{"compound": "cubic Mo2KF7", "space_group": "Fm-3m", "system": "transition: Néel", "method": "r2SCAN+U fit to orders, mean field", "T_N^MF (total-energy mapping) [K]": 368}
{"compound": "trigonal PtTeSe", "space_group": "P3m1", "method": "r2SCAN+D3", "E_form [eV per atom]": -0.42}
{"compound": "rhombohedral HfMnO3", "space_group": "R32", "method": "r²SCAN", "average volume per atom [Å^3/atom]": 12.1}
{"compound": "cubic InPd2Y", "space_group": "Fm-3m", "method": "PBE", "net spin moment [Bohr magnetons per atom]": 0.00}
{"compound": "BaLaFe2O6", "space_group": "R-3", "method": "r²SCAN", "maximum on-site magnetic moment [μB]": 3.74, "magnetization [T]": 0.39, "modulus of the electron spin polarization P(EF) [%]": 100, "energy of the lowest non-ferromagnetic order relative to the ferromagnetic state [meV per magnetic atom]": -92}
{"compound": "orthorhombic Ir6Mn6Tc", "space_group": "Immm", "method": "r²SCAN", "E_form [eV per atom]": -0.40}
{"compound": "monoclinic AlBe4LiN4", "space_group": "P2/m", "method": "r²SCAN", "average volume per atom [Å^3/atom]": 7.0}
{"compound": "LaAuSn", "space_group": "F-43m", "method": "r²SCAN", "average volume per atom [Å^3/atom]": 28.2}
{"compound": "monoclinic TlNaS", "space_group": "P2_1/m", "method": "r2SCAN+rVV10", "calculated electronic band gap [eV]": 1.77}
{"compound": "WRe2Ni2Os", "space_group": "P21/m", "method": "r²SCAN", "shear modulus [GPa]": 134, "E [GPa]": 353}
{"compound": "orthorhombic barium hexafluorohafnate", "space_group": "Cmme", "method": "r²SCAN", "calculated density [g/cm³]": 6.01, "cohesive energy per atom [eV per atom]": 5.89}
{"compound": "Heusler YAu2In", "space_group": "Fm-3m", "method": "PBE", "shear modulus [GPa]": 22, "E [GPa]": 60}
{"compound": "cubic HfK2I6", "space_group": "Fm-3m", "method": "r2SCAN+rVV10", "calculated density [g/cm³]": 4.55, "energy relative to competing phases [meV atom⁻¹]": 39, "cohesive energy per atom [eV per atom]": 3.24}
{"compound": "rhombohedral PbGe2I6", "space_group": "R-3m", "method": "r2SCAN+rVV10", "E_form [eV per atom]": -0.44}
{"compound": "Li2Fe2MoO5", "space_group": "C2/m", "method": "r2SCAN+U", "average volume per atom [Å^3/atom]": 9.7}
{"compound": "NaLiGeF6", "space_group": "P321", "method": "r2SCANh", "average volume per atom [Å^3/atom]": 11.7}
{"compound": "monoclinic lanthanum manganite", "space_group": "C2/c", "method": "r2SCAN+U+rVV10", "average volume per atom [Å^3/atom]": 12.0, "experiment": "LaMnO3 (Pnma): volume = 12.24 Å³/atom (298 K, diffraction)"}
{"compound": "monoclinic Ta3Na2Se9", "space_group": "Pm", "system": "spin polarisation off", "method": "r²SCAN", "calculated density [g/cm³]": 5.73, "cohesive energy per atom [eV per atom]": 4.36, "electronic DOS g(EF) [per eV per atom]": 0.239}
{"compound": "LuYBi2", "space_group": "R-3m", "method": "r²SCAN", "average volume per atom [Å^3/atom]": 30.7}
{"compound": "Sm2MgSi2", "space_group": "P4/mbm", "method": "PBEsol", "Hubbard-I promotion energy of an f electron into empty conduction states [eV]": 5.3}
{"compound": "tetragonal RuTiO4", "space_group": "P-42_1m", "method": "r2SCAN+U", "net spin moment [Bohr magnetons per atom]": 0.00}
{"compound": "rhombohedral Na2GeB3", "space_group": "R-3m", "method": "r2SCAN+rVV10", "average volume per atom [Å^3/atom]": 14.9}
{"compound": "BiO2", "space_group": "C2/c", "method": "HSE06", "calculated electronic band gap [eV]": 2.10, "experiment": "optical gap = 2.0 eV (monoclinic, powder, UV-Vis diffuse reflectance)"}
{"compound": "gamma-lithium aluminate", "method": "G0W0 with the Bethe-Salpeter equation (from r2SCAN)", "calculated optical gap E_opt from G_0W_0 plus the Bethe-Salpeter equation [eV]": 7.34, "lowest G₀W₀-BSE excitation energy at Q = 0 [eV]": 7.34, "calculated exciton binding energy Eb accounted for in the optical band gap [eV]": 0.90}
{"compound": "GaAlSb2Se6", "space_group": "Pmn21", "method": "r2SCAN+D3", "net spin moment [Bohr magnetons per atom]": 0.00}
{"compound": "rhombohedral Bi2GeTe4", "space_group": "R-3m", "method": "r²SCAN", "E_form [eV per atom]": -0.19, "experiment": "formation enthalpy = -149.8 kJ/mol, or -0.2218 eV/atom (298 K, EMF)"}
{"compound": "SrTaSbO6", "space_group": "P-6c2", "method": "r²SCAN", "calculated density [g/cm³]": 6.13, "energy relative to competing phases [meV atom⁻¹]": 59, "cohesive energy per atom [eV per atom]": 5.89}
{"compound": "monoclinic GaCuLiSe3", "space_group": "Cc", "method": "r²SCAN", "calculated density [g/cm³]": 4.70, "cohesive energy per atom [eV per atom]": 3.34, "electronic DOS g(EF) [per eV per atom]": 0.65}
{"compound": "TiFe3", "space_group": "Fm-3m", "method": "r²SCAN", "net spin moment [Bohr magnetons per atom]": 1.35}
{"compound": "Zr5Sn2Sb2", "space_group": "Cmcm", "method": "r²SCAN", "E_form [eV per atom]": -0.74}
{"compound": "monoclinic Cr2OF3", "space_group": "C2/c", "method": "r2SCAN+U", "maximum on-site magnetic moment [μB]": 2.98, "magnetization [T]": 0.50, "energy of the lowest non-ferromagnetic order relative to the ferromagnetic state [meV per magnetic atom]": -11}
{"compound": "monoclinic K2(HF)3(HF2)F·H2O", "space_group": "C2/m", "method": "r2SCAN+rVV10", "E_form [eV per atom]": -1.95}